Q: What does DFT-PBEsol give for Os (osmium) (P6₃/mmc, hexagonal)?
A: The lattice parameter along the a axis is 2.730 Å, the lattice parameter c is 4.311 Å, the crystal density is 22.71 g/cc and the avg. NN distance r_NN is 2.670 Å.
As measured, Os (P63/mmc) has a = 2.734, c = 4.32 Å (powder X-ray diffraction) and a density of 22.57 g/cm³ (hexagonal, 298 K).

Task: estimate the GW (G₀W₀@PBE) result for wurtzite BP (P63mc).
Answer: theoretical min. direct gap 3.588 eV
Experimentally, BP (F-43m) has a smallest direct gap of 4.25 eV (film, photo- and electroreflectance).